First-principles data

We ran PBE on ordered Mg0.125Zn0.875O [Pm] (-1.6% biaxial strain parallel to (010)) and found that its volume is 12 Å³ per atom.

When Zn3S2Se [P3m1] (at 6 GPa) is calculated with Stillinger-Weber (force field), the volume is 20 Å³ per atom.

In the lab, unstrained Te2V2O9 (Fdd2) shows a volume of 13.21 Å³/atom (diffraction). We ran PBEsol on Te2V2O9 [Fdd2] (-1.5% biaxial strain parallel to (001)) and found that its volume is 13 Å³ per atom.

In experiments on In (I4/mmm), the volume is 26.14 Å³/atom (diffraction). When In (indium) [Fm-3m] is calculated with PET-MAD-S 1.6 (machine-learned potential), the volume is 26 Å³ per atom.

In experiments on Ge (Fd-3m), the volume is 22.63 Å³/atom (diffraction). We ran LDA on Ge (germanium) [Cmcm] and found that its volume is 24 Å³ per atom.

We ran PBEsol on hafnium tungsten nitride (Hf2W3N5) [R-3m] and found that its volume is 11 Å³ per atom.

In the lab, Mn (I-43m) shows a volume of 12.21 Å³/atom (298 K, diffraction). When Mn (manganese) [Fm-3m] is calculated with PBE, the volume is 11 Å³ per atom.

When ordered Mg0.375Zn0.625O [Cm] is calculated with rigid-ion Morse (force field), the volume is 12 Å³ per atom.

We ran EAM (force field) on TiAl [Pmmm] (P4/mmm order) and found that its volume is 17 Å³ per atom.

As measured, TlF (Pma2) has a volume of 20.52 Å³/atom (diffraction). We ran PBE on TlF (thallium fluoride) [Fm-3m] and found that its volume is 23 Å³ per atom.

Experiment gives unstrained CsVBr3 (P63/mmc) a volume of 31.36 Å³/atom (diffraction). When cesium vanadium bromide (CsVBr3) [P63/mmc] (-1.5% biaxial strain parallel to (0001)) is calculated with PET-OMat-S+D3(BJ) (machine-learned potential), the volume is 31 Å³ per atom.

In the lab, Fe (Im-3m) shows a volume of 11.78 Å³/atom (diffraction). When ferrite (iron) is calculated with PBEsol, the volume is 11 Å³ per atom.